Simulation summary

## Cd3 Zr2 (P4/nmm)
HSE12s results
calculated band gap: 0.0 eV

## C6 Nb2 Ta3 V1 (P3m1), lattice parameters set to HfTa3Nb2C6 values
AM05 results
calculated band gap: 0.0 eV

## hexagonal MoTe2
M08-HX results
calculated band gap: 3.0 eV
measured: band gap 1.0 eV (2H, indirect, bulk)

## LiAg3HfSe4 (P-43m)
HSE results
calculated band gap: 2.2 eV

## O2 Y1 (C2/m), lattice parameters set to LuO2 values
HSE results
calculated band gap: 5.9 eV

## Si1 Ti5 (R32)
HSE results
calculated band gap: 0.0 eV

## Y2AuCuGe2 (P3m1)
HSE results
calculated band gap: 0.0 eV

## alpha-TeO2 (P41212), -3% biaxial strain in the (110) plane, other dimensions held
WC results
calculated band gap: 2.7 eV
measured: unstrained TeO2 (P41212): band gap 3.58 eV (powder, 295 K, diffuse reflectance)

## Cd1 Cs1 La1 Te3 (Cmcm)
HSE results
calculated band gap: 2.5 eV

## Na1 S1 Se2 Tl1 (Cm)
r²SCAN results
calculated band gap: 1.0 eV

## wurtzite ZnTe (P63mc), -0.75% (10-10) biaxial strain
mBEEF results
calculated band gap: 1.8 eV
measured: ZnTe (P63mc): band gap 2.3 eV (nanostructure, micro-photoluminescence of single nanowires at room temperature)

## Sc2TiSe4 (Cmmm)
HSE results
calculated band gap: 0.0 eV

## ScZrRuCo (F-43m)
HSE results
calculated band gap: 0.0 eV

## Al1 Ga2 N3 (I-4m2), at p = 10 GPa
GW (G0W0 from r2SCAN) results
calculated band gap: 4.4 eV
measured: Al1 Ga2 N3 (alloy, P63mc): band gap 4.09 eV (film, photoluminescence peak)

## Al2 As2 Cs2 S1 (C2/m), lattice parameters set to Cs2Al2P2S values
HSE results
calculated band gap: 2.3 eV

## O1 Sc6 Se3 Te2 (C2/m)
GGA-PBEsol results
calculated band gap: 0.0 eV

## Al1 Se1 (R-3m), lattice parameters set to AlTe values
HSE06+D3(BJ) results
calculated band gap: 1.4 eV

## Y2H2SeS3 (Pm), -1.5% uniaxial strain along [010]
DD-r2SCANH results
calculated band gap: 3.5 eV

## SeO2 (P42/mbc)
mBJ results
calculated band gap: 4.8 eV

## Al5 N6 Sc1 (P-4m2)
HSE results
calculated band gap: 3.9 eV

## Ge1 Si3 Sn2 (P3m1)
HSE results
calculated band gap: 0.4 eV

## Hf2 N1 Sc1 (P63/mmc), +1.2% [11-20] uniaxial strain
HSE results
calculated band gap: 0.0 eV

## Au1 Cu1 F6 (R-3)
GGA-PBEsol results
remark: doubtful: the gap is so narrow that the bands may be crossed or inverted
calculated band gap: 0.1 eV

## ZrPtNi4 (F-43m), at 5 GPa
HSE03 results
calculated band gap: 0.0 eV